Simulation summary

## Cd2Mg5S7 (R3m)
DFT-PBEsol results
hole effective mass (harmonic mean over directions): 0.621 m₀
G$_{Hill}$: 17.87 GPa
aggregate Young's modulus Y (VRH): 48.66 GPa
c$_{11}$: 88.97 GPa
c$_{12}$: 46.64 GPa

## trigonal MoTaW$_{4}$ (P-3m1)
DFT-PBEsol results
intrinsic resistivity at 300 K: 4.2 μΩ cm

## NbCoMo4 (Cmm2)
DFT-r2SCAN results
remark: doubtful: a missing or small moment may come from starting with too little spin, or none
lowest q = 0 optical phonon frequency ν$_{opt}$ (minus sign if imaginary): -34.18 1/cm

## tetragonal MoSnW (I4/mmm), biaxially strained by +0.5% in the (001) plane
HSE12s results
cell volume per atom: 18.5 A^3/atom

## monoclinic Ge$_{3}$O$_{8}$Zn$_{2}$ (C2/m)
DFT-r2SCAN results
electron effective mass: 0.29 m₀

## tetragonal ordered ScTe$_{0.5}$Se$_{1.5}$ (P-4m2), constrained to the Y$_{2}$TeSe$_{3}$ lattice
DFT-HSE06 results
density of states N(E) averaged over approximately E$_{F}$ ± 0.2 eV: 0.197 states/eV per atom

## Ga4BAs5 (R3m)
r2SCAN+D4 results
remark: doubtful: the gap is so narrow that the bands may be inverted
electron effective mass: 0.09 m₀

## rhombohedral NaScTe$_{2}$ (R3m), constrained to the ScAgTe$_{2}$ lattice
GW (G0W0 from r2SCAN) results
calculated band-gap energy: 2.34 eV
measured: unstrained NaScTe2 (R-3m): band gap = 1.2 eV (powder, optical absorption)

## tetragonal GaGeMn (P4/nmm), [100] axis strained uniaxially by -1.6%
AM05 results
cell volume per atom: 14.3 A^3/atom

## HfNbCN (I41md)
PET-MAD-S 1.6 (machine-learned potential) results
remark: without LO-TO splitting
top zone-centre optical mode: 623 1/cm

## cubic Cs$_{2}$F$_{6}$NaZn (Fm-3m), P = 8 GPa
r2SCAN+D3(BJ) results
remark: doubtful: the average over energy may be far from the value at the Fermi level itself, and can even change the other way
density of states N(E) averaged over approximately E$_{F}$ ± 0.2 eV: 0.896 states/eV per atom

## trigonal AgCl$_{6}$KSn (P312)
DFT (LDA) results
electron effective mass: 0.70 m₀